Within PET-OMAD-S (machine-learned potential), monoclinic tellurium (Te) (C2/m) (at 4 gigapascals) is found to have a relative enthalpy ΔH vs. the Pm-3m polymorph of -14.87 meV/atom.
rhombohedral ordered Sn0.5Ge0.5 (R3m) (+1.5% equibiaxial strain in (0001)) was studied in PET-MAD-S 1.6 (machine-learned potential), where its E(ε) − E(0) equals 3.821 meV/atom and its direction-averaged in-plane stress σ_ip (positive for tension) equals 1.359 GPa.
La4YLuO9 (Cm) was studied in PBEsol, where its CBM effective mass equals 1.30 m_e.
3C-silicon carbide (F-43m) (at 6 gigapascals) was studied in SevenNet-l3i5 (machine-learned potential), where its volume per atom equals 10.2 Å³ per atom. Experiment gives SiC (F-43m) at ambient pressure a volume of 10.35 Å³/atom (diffraction).
tetragonal Cs2LiInBr6 (P4/mmm) (ordering with P4/mmm symmetry, 67% of pairs unlike) was studied in PBE, where its crystal density equals 4.132 g/cm3 and its average nearest-neighbor distance ⟨d_NN⟩ equals 2.962 Å.
trigonal ScInAlN3 (P3m1) was studied in PBEsol, where its a-axis lattice constant equals 3.122 Å, its c-axis lattice parameter equals 7.612 Å, its crystal density equals 5.913 g/cm3 and its average nearest-neighbor distance ⟨d_NN⟩ equals 2.171 Å.
Within PBEsol, trigonal ordered ZnSe0.5Te0.5 (P3m1) is found to have a CBM effective mass of 0.09 m_e.
β-silicon nitride (P63/m) (at 15 gigapascals) was studied in GFN1-xTB (tight binding), where its hole conductivity effective mass (directional harmonic mean) equals 1.592 m_e.
Within MACE-MPA-0+D3(BJ) (machine-learned potential), CaMg2Sb2 (P-3m1) (-1.2% uniaxial strain along [1-100]) is found to have an E(ε) − E(0) of 0.799 meV/atom and a uniaxial stress (tension positive) of -0.775 GPa.
Within LAK, PbGeO3 (Cm) (+2% uniaxial strain along [100], other dimensions held) is found to have a computed energy band gap of 0.52 eV. Measurements on PbGeO3 (phase not stated) find an optical gap of 3.94 eV (powder, nanostructure, flower-like microstructures of nanorods 100-300 nm wide, optical absorption edge).
Within PW91, V2CoIrSi8 (R3m) (remark: doubtful: it includes the strain energy of another functional's geometry) is found to have a formation energy per atom of -0.21 eV atom⁻¹.
cubic BiAlO3 (at 4 gigapascals) was studied in PBEsol, where its a-axis lattice constant equals 3.731 Å, its crystal density equals 9.082 g/cm3, its average nearest-neighbor distance ⟨d_NN⟩ equals 2.020 Å, its shortest bond length from Bi to its first coordination sphere equals 2.638 Å, its longest center-to-vertex distance in the Bi coordination polyhedron equals 2.638 Å and its volume change equals -1.855 %. Experimentally, BiAlO3 (perovskite, R3c) at ambient pressure has a density of 8.201 g/cm³ (from unit-cell volume).
Within SCAN, hexagonal niobium nitride (NbN) (P63/mmc) (in the HfN lattice) (remark: doubtful) is found to have a Fermi-surface average of v_F of 5.004 10⁵ m/s.
tetragonal MnCoAl2 (P4/mmm) was studied in LDA, where its DOS within ~0.2 eV of E_F equals 0.431 states/eV per atom, its Fermi-surface average of v_F equals 3.930 10⁵ m/s, its near-E_F spin polarization equals -3.32 % and its highest spin magnetic moment among all atomic sites equals 2.267 μ_B.
Sc2GaAlN4 (P3m1) (+1.6% biaxial strain in the (0001) plane) was studied in PBEsol, where its a-axis lattice constant equals 3.370 Å, its c-axis lattice parameter equals 20.64 Å, its crystal density equals 3.971 g/cm3, its average nearest-neighbor distance ⟨d_NN⟩ equals 1.980 Å, its shortest bond length from N to its first coordination sphere equals 1.871 Å and its longest center-to-vertex distance in the N coordination polyhedron equals 2.131 Å.
Within PBE+D3(BJ), trigonal ordered MoS0.5Se1.5 (P-3m1) (+1.5% equibiaxial strain in (0001)) is found to have a volume per atom of 19.6 Å³ per atom.
Within EAM (force field), hexagonal Co2Al5 (P63/mmc) (+3% equibiaxial strain in (0001)) is found to have an E(ε) − E(0) of 6.752 meV/atom and a direction-averaged in-plane stress σ_ip (positive for tension) of 2.903 GPa.
Within PBE, trigonal W3Nb3Al2C4 (P3m1) (in the Ti3Nb3Al2C4 lattice) is found to have a DOS within ~0.4 eV of E_F of 0.493 states/eV per atom.
Within PBE, V6NiSi (Pm-3) is found to have a magnetic moment per atom of 0.23 Bohr magnetons per atom.
Within PBE, tetragonal Cd3BN3 (P4/mmm) is found to have a DOS within ~0.2 eV of E_F of 0.081 states/eV per atom.
Within MACE-MPA-0+D3(BJ) (machine-learned potential), hexagonal MoSeTe (P63mc) is found to have a volume per atom of 22.4 Å³ per atom.
Within LAK, tetragonal ordered SrTi0.5Zr0.5O3 (I4/m) (remark: doubtful: it includes the strain energy of another functional's geometry) is found to have a formation energy per atom of -3.58 eV atom⁻¹.
Within GW (G0W0 from PBE), monoclinic ordered Ge0.25Si0.75 (P21/m) (at 3 gigapascals) is found to have a computed smallest valence-to-conduction band gap at the same k-point of 0.720 eV.
A freestanding sheet of MnSb2F12 (in-plane uniaxial ε = +1.5%, ⊥ shortest lattice translation, other dimensions kept constant) was studied in r2SCAN, where its electron affinity equals 5.65 eV.
Within r2SCAN, monoclinic Ti2IrPdSi4 (Pm) (-1.5% [010] uniaxial strain) is found to have an a-axis lattice constant of 4.779 Å, a unit-cell edge length b of 3.839 Å, a c-axis lattice parameter of 6.436 Å, a crystal density of 7.247 g/cm3, an average nearest-neighbor distance ⟨d_NN⟩ of 2.455 Å and a shortest bond length from Ir to its first coordination sphere of 2.390 Å.
orthorhombic ZnZr2NiIn (Cmmm) (at 2.5 gigapascals) was studied in PBE, where its longest center-to-vertex distance in the Zr coordination polyhedron equals 2.822 Å and its volume change equals -2.127 %.
Within PBEsol, orthorhombic PtNi3Al4 (Cmmm) is found to have a longest center-to-vertex distance in the Al coordination polyhedron of 3.102 Å.
VMn2 (P63/mmc) was studied in SevenNet-l3i5 (machine-learned potential), where its elastic stiffness constant C44 equals 70.64 GPa, its Poisson's ratio from the Hill-averaged bulk and shear moduli equals 0.350, its aggregate compressional wave velocity V_P equals 6.763 km/s, its polycrystalline transverse sound velocity equals 3.245 km/s and its θ_D from elastic constants equals 479.8 K.
Within PBEsol, tetragonal silver copper sulfide (AgCuS) (P4/nmm) (at 4 gigapascals) (remark: doubtful) is found to have a longest center-to-vertex distance in the Ag coordination polyhedron of 2.786 Å.
Within rigid-ion Morse (force field), tetragonal Ba2TiSnO6 (P4/mmm) (-0.75% equibiaxial strain in (001)) is found to have an E(ε) − E(0) of 1.262 meV/atom and a direction-averaged in-plane stress σ_ip (positive for tension) of -2.040 GPa.
Li2PbPAs (P4mm) was studied in PBEsol, where its a-axis lattice constant equals 3.843 Å, its c-axis lattice parameter equals 7.098 Å, its crystal density equals 5.179 g/cm3 and its average nearest-neighbor distance ⟨d_NN⟩ equals 2.600 Å.
Mn3CoAg3O8 (P-1) was studied in r2SCAN, where its highest spin magnetic moment among all atomic sites equals 3.730 μ_B.